{"formula": "TeSe2", "sg": "C2/m, #12", "case": "2D sheet, 1L", "xc": "GW (G0W0@r2SCAN)", "computed Eg^dir [eV]": 3.075}
{"formula": "ReMoS4", "sg": "Pm, #6", "xc": "HSEsol", "computed Eg^dir [eV]": 1.186, "reciprocal of the direction-averaged inverse hole effective mass [m_e]": 0.895}
{"formula": "CaRbSb", "case": "thin (100)-oriented layer, thickness of about 11 Å, with substitution of the outermost Ca by Ba", "xc": "HSEsol", "computed Eg^dir [eV]": 1.442}
{"formula": "BiTlNaRb", "sg": "R3m, #160", "case": "(11-20)-oriented surface, 5.3-Å-thick slab", "xc": "LDA", "computed Eg^dir [eV]": 0.770}
{"formula": "GaBP2", "sg": "P3m1, #156", "case": "(11-20)-oriented surface, 7.0-Å-thick slab", "xc": "MS0", "computed Eg^dir [eV]": 1.674}
{"formula": "NbS3-I", "sg": "P-1", "case": "sheet, 1 layer", "measured": "bulk NbS3 (type II, P21/m): band gap 0.38 eV (Peierls (CDW) gap 2Δ, below the Peierls transition, resistivity)", "xc": "rev-vdW-DF2", "computed Eg^dir [eV]": 0.636}
{"formula": "BiIn2Te", "sg": "Cmcm, #63", "case": "(001)-oriented surface, 12.3-Å-thick slab", "xc": "r2SCAN", "remark": "doubtful: the gap is so narrow that the bands may be crossed or inverted", "computed Eg^dir [eV]": 0.206}
{"formula": "RaAs2O6", "sg": "P-31m, #162", "case": "(10-11)-oriented surface, 3.5-Å-thick slab", "xc": "HSE06", "computed Eg^dir [eV]": 5.495}
{"formula": "BaS3", "sg": "Aea2, #41", "case": "(100)-oriented surface, 3.4-Å-thick slab", "measured": "BaS3 (P-421m): optical gap 2.6 eV (give or take 0.1, at room temperature, from a Tauc plot of transmittance, on a polycrystalline film)", "xc": "HISS", "computed Eg^dir [eV]": 2.567}
{"formula": "AgYS2", "sg": "P2/m, #10", "case": "(100)-oriented surface, 13.0-Å-thick slab", "xc": "HSE06", "computed Eg^dir [eV]": 3.102}
{"formula": "GaIn3NAs3", "sg": "Cm, #8", "case": "(010)-oriented surface, 6.0-Å-thick slab", "xc": "HSE06", "computed Eg^dir [eV]": 1.356}
{"formula": "Al2GeS", "sg": "I-42d, #122", "case": "(110)-oriented surface, 7.9-Å-thick slab", "xc": "PBEsol", "computed Eg^dir [eV]": 0.751}
{"formula": "AlAgO2", "sg": "I-42d, #122", "case": "(110)-oriented surface, 7.0-Å-thick slab", "xc": "HSE06", "computed Eg^dir [eV]": 2.965}
{"formula": "ordered WS1.5Te0.5", "sg": "C2/m, #12", "case": "2D sheet, layer count 2", "xc": "rVV10", "computed Eg^dir [eV]": 1.454}
{"formula": "BaLi4As2", "sg": "R-3m, #166", "xc": "WC", "computed Eg^dir [eV]": 1.042}
{"formula": "TiSi2C3", "sg": "Imm2, #44", "case": "(010)-oriented surface, 9.6-Å-thick slab", "xc": "GW (G0W0@r2SCAN)", "computed Eg^dir [eV]": 1.257}
{"formula": "ordered MgS0.8Se0.2", "sg": "I4/mmm, #139", "case": "(100)-oriented surface, 7.4-Å-thick slab", "xc": "r2SCAN", "computed Eg^dir [eV]": 1.739}
{"formula": "LiC2HO2", "sg": "P-1", "case": "(010) surface, 14.1 Å film", "xc": "HSE06@PBE", "computed Eg^dir [eV]": 4.487}
{"formula": "Sn2Pb3S3Se2", "sg": "I4mm, #107", "case": "(110)-oriented surface, 11.8-Å-thick slab", "xc": "HSE06", "computed Eg^dir [eV]": 1.690}
{"formula": "LaRbS2", "sg": "R-3m, #166", "xc": "HSE06", "computed Eg^dir [eV]": 3.801}
{"formula": "In3GaP2Sb2", "sg": "R3m", "case": "(11-20) surface, 4.3 Å film", "xc": "r2SCAN", "computed Eg^dir [eV]": 1.839}
{"formula": "BiAlO3", "sg": "Pcca", "case": "(001) surface, 14.7 Å film", "xc": "HSE06", "computed Eg^dir [eV]": 3.318}
{"formula": "Pb2SnS2Te", "sg": "P-3m1", "case": "(10-10) surface, 7.4 Å film", "xc": "PBEsol", "computed Eg^dir [eV]": 1.328}
{"formula": "RbPO3", "sg": "P2_1/c, #14", "case": "(001)-oriented surface, 12.0-Å-thick slab", "xc": "HSE06", "computed Eg^dir [eV]": 6.463}
{"formula": "MgCd4SeTe4", "sg": "Cm", "case": "(010) surface, 9.1 Å film", "xc": "TM", "computed Eg^dir [eV]": 1.787}
{"formula": "ordered Cd0.6Hg0.4S0.2Te0.8", "sg": "P1, #1", "xc": "HSE06", "computed Eg^dir [eV]": 0.712}
{"formula": "CeYbSe3", "sg": "Cmcm, #63", "case": "(100)-oriented surface, 4.0-Å-thick slab", "xc": "r2SCAN", "remark": "4f levels left out", "computed Eg^dir [eV]": 0.687}
{"formula": "RbK2Bi", "sg": "P-6m2", "case": "(11-20) surface, 9.3 Å film", "xc": "HSE06", "remark": "doubtful: the gap is so narrow that the bands may be crossed or inverted", "computed Eg^dir [eV]": 0.058}
{"formula": "ordered Mg0.2Cd0.8Se", "sg": "Cm, #8", "case": "(010)-oriented surface, 8.6-Å-thick slab", "xc": "HSE06", "computed Eg^dir [eV]": 2.483}
{"formula": "Cs6AlSb3", "sg": "P21/m", "case": "(010) surface, 6.4 Å film", "xc": "HSE06", "computed Eg^dir [eV]": 0.768}
{"formula": "ScYN2", "sg": "R-3m, #166", "xc": "HSE12", "computed Eg^dir [eV]": 2.065}
{"formula": "Tl3Na2Br5", "case": "thin (100)-oriented layer, roughly 13 angstroms thick, using the ordered phase's crystallographic axes, outermost thallium atoms replaced by silver", "xc": "PBEsol", "computed Eg^dir [eV]": 2.708}